Calculated properties

Zn4Ti3Ge3O16 (space group P1) was studied in r²SCAN, where its calculated bandgap equals 2.48 eV.
YRhAsO (space group P4/nmm) was studied in GGA-PBEsol, where its calculated bandgap equals 0.00 eV.
Within HSE, InS (space group P-3m1) is found to have a calculated bandgap of 1.54 eV. Experimentally, InS (Pnnm) has a band gap of 1.9 eV (single crystal, 300 K, optical measurements).
Within HSE, BeGa23Nb5PO48 (space group P1) is found to have a calculated bandgap of 1.85 eV.
Within HSE, KNb3Mo2O14 (potassium niobium molybdenum oxide) (space group R-3m) is found to have a calculated bandgap of 3.78 eV.
Ba6Al12O23(O2) (space group C2) was studied in HSE, where its calculated bandgap equals 5.85 eV.
Th2N2Po (space group I4/mmm) was studied in HSEsol, where its calculated bandgap equals 1.95 eV.
CsRbTaVN4 (space group I-4) was studied in r²SCAN+rVV10, where its calculated bandgap equals 1.51 eV.
Sn4SF6 (space group R3) was studied in HSE, where its calculated bandgap equals 3.31 eV.
Within HSE, Dy6PtCl10 (dysprosium platinum chloride) (space group P-1) (remark: 4f levels left out) is found to have a calculated bandgap of 1.11 eV.
Within DD-r²SCANH, Ca3B2N4 (space group Pm-3m) is found to have a calculated bandgap of 4.15 eV.
Within HSE, LiBeSb (space group F-43m) is found to have a calculated bandgap of 1.53 eV.
Within DD-r²SCANH with spin-orbit coupling, TiSn6O8 (titanium tin oxide) (space group F-43m) is found to have a calculated bandgap of 3.03 eV.
Within r²SCAN, Ba3CaMgSi2N6 (space group Cc) is found to have a calculated bandgap of 2.23 eV.
TiVO4 (titanium vanadium oxide) (space group P42/m) was studied in HSE, where its calculated bandgap equals 1.75 eV.
Within r²SCAN+D4, CuGa2O3(OH) (space group P21/m) is found to have a calculated bandgap of 1.67 eV.